Computed values

Formula; Symmetry; Case; Theory; Remark; Calculated minimum direct band gap [eV]; measured
rock-salt NaBr; Fm-3m; +2% biaxial strain in the (111) plane; LDA; -; 3.680; unstrained NaBr (Fm-3m): band gap = 7.1 eV
orthorhombic boron nitride (BN); Fmm2; (010)-plane biaxial strain: +0.5%; rev-vdW-DF2; -; 4.445; BN (hexagonal (h-BN), P63/mmc): smallest direct gap = 6.45 eV (film, doped, 300 K, photocurrent excitation spectroscopy)
zinc-blende GaP; F-43m; -0.75% biaxial strain in the (001) plane; PBE; -; 1.925; unstrained GaP (F-43m): smallest direct gap = 2.8 eV
trigonal PtRb2Si2; P-3m1; -; PBEsol; doubtful: the gap is so narrow that the bands may be crossed or inverted; 0.104; -
tetragonal AlBAs2; P-4m2; P = 4 GPa; LDA; -; 0.565; -
cubic lithium sulphide; -; P = 5 GPa; HSE06@PBE; -; 5.985; -
rhombohedral BTO; -; uniaxial strain ε = +1.5% along [0001]; PBEsol; -; 2.660; unstrained BaTiO3 (tetragonal, P4mm): smallest direct gap = 3.13 eV (single crystal, 298 K, from k^2 extrapolation, optical absorption edge)
cubic sodium hexafluoroantimonate(V) (NaSbF6); Fm-3m; P = 6 GPa; rev-vdW-DF2; -; 5.476; -